Computed values

When Ti2W2Co2NiPt [Cmmm] is calculated with r2SCAN, the density of states within about 0.2 eV of the Fermi level is 0.887 states/eV per atom.
When Nb₂ZrSeTe₅ [P3m1, No. 156] (under biaxial strain of +2.4% in the (0001) plane, other dimensions fixed) is calculated with MGGAC, the density of states within about 0.2 eV of the Fermi level is 0.651 states/eV per atom.
Experimentally, Fe3Si (Fm-3m) has an ordered moment of 2.4 μB (for Fe). When Fe₃Si [Fm3̄m, No. 225] is calculated with r2SCAN+SOC, the density of states within about 0.2 eV of the Fermi level is 0.738 states/eV per atom, the largest spin moment on one atom is 2.618 μB and the largest orbital moment on one atom, in size is 0.053 μB.
We ran r2SCAN+SOC on Mo₂As₃ [C2/m, No. 12] ((001)-plane biaxial strain: +1.6%) and found that its density of states within about 0.2 eV of the Fermi level is 0.392 states/eV per atom.
When TaVSSe₃ [P3m1, No. 156] (using the TaSnSSe₃ cell parameters) is calculated with rev-vdW-DF2, the density of states within about 0.2 eV of the Fermi level is 0.702 states/eV per atom, the spin polarisation near the Fermi level is 42.93 % and the largest spin moment on one atom is 1.266 μB.
We ran r2SCAN-L on Nb₆C₃N [R3, No. 146] and found that its density of states within about 0.2 eV of the Fermi level is 0.535 states/eV per atom.
We ran r2SCAN on Y₂Pt₄MgGa [P3̄m1, No. 164] and found that its density of states within about 0.2 eV of the Fermi level is 0.414 states/eV per atom.
We ran LDA (VWN) on Zr₂Ti₂Ag [Cmmm, No. 65] and found that its density of states within about 0.2 eV of the Fermi level is 1.161 states/eV per atom.
We ran rMS-RPBEl on LaPtGa₂ [Cmmm, No. 65] ((010)-plane biaxial strain: -3%) and found that its density of states within about 0.2 eV of the Fermi level is 0.527 states/eV per atom, its energy relative to the unstrained cell is 22.88 meV/atom and its mean in-plane stress, positive in tension is -5.915 GPa.
We ran r2SCAN on Eu₂Zn₇Al [P4̄m2, No. 115] (-1% uniaxial strain parallel to [110]) (remark: doubtful) and found that its density of states within about 0.2 eV of the Fermi level is 0.916 states/eV per atom and its spin polarisation near the Fermi level is 45.77 %.
We ran PBEsol on ScIrRuB2 [I-4m2] and found that its density of states within about 0.2 eV of the Fermi level is 0.374 states/eV per atom, its shear modulus (Hill average) is 96.62 GPa, its Young's modulus (Hill average) is 252.2 GPa, its elastic constant C11 is 362.2 GPa, its elastic constant C12 is 154.4 GPa and its elastic constant C13 is 168.1 GPa.
We ran PBEsol on Sr₂RuFeO₆ [C2/m, No. 12] (-0.5% uniaxial strain parallel to [100]) and found that its density of states within about 0.2 eV of the Fermi level is 0.482 states/eV per atom, its spin polarisation near the Fermi level is 26.45 % and its largest spin moment on one atom is 2.745 μB.